DFT results

crystal & symmetry & system & experiment & functional & volume [Å³/atom] \\
\hline
AlSb (aluminium antimonide) & P4/nmm & - & AlSb (F-43m): volume 28.86 Å³/atom (diffraction) & rev-vdW-DF2 & 23 \\
CdHg3Zn2Te6 & P3m1 & - & - & Stillinger-Weber (force field) & 32 \\
ScNbSn4 & F222 & - & - & PBE & 22 \\
ordered Mg0.25Hg0.5Zn0.25S & P3m1 & - & - & PBEsol & 23 \\
InGaO3 & R-3 & at 8 GPa & InGaO3 (P63/mmc) at ambient pressure: volume 11.42 Å³/atom (diffraction) & PBEsol & 11 \\
β-InSe & P63/mmc & - & - & r2SCAN+rVV10 & 30 \\
InSbTe3 & Immm & at 2 GPa & - & MACE-MPA-0 (machine-learned potential) & 31 \\
ordered Mg0.5Zn0.5O & Pmn21 & - & - & PBE & 12 \\
RuMoN2 & P-3m1 & - & - & PBEsol & 10 \\
KSrNb2O6 & P4/mmm & - & - & PBE & 13 \\
PdAuSn4Sb4 & C222 & - & - & MACE-MPA-0 (machine-learned potential) & 26 \\
ordered Hg0.5Zn0.5Se & P3m1 & +0.8% biaxial strain in the (0001) plane & - & r²SCAN & 26 \\
SrNi2Nb2O9 & Aea2 & - & - & PBE+U & 15 \\
ordered W0.5Mo0.5PI & Pmc21 & - & - & rev-vdW-DF2 & 22 \\
ordered Zr0.4Ti0.6N & Immm & - & - & PET-OMat-S (machine-learned potential) & 11 \\
ordered Cd0.5Mg0.375Zn0.125Te & I-4m2 & - & - & PBE & 35 \\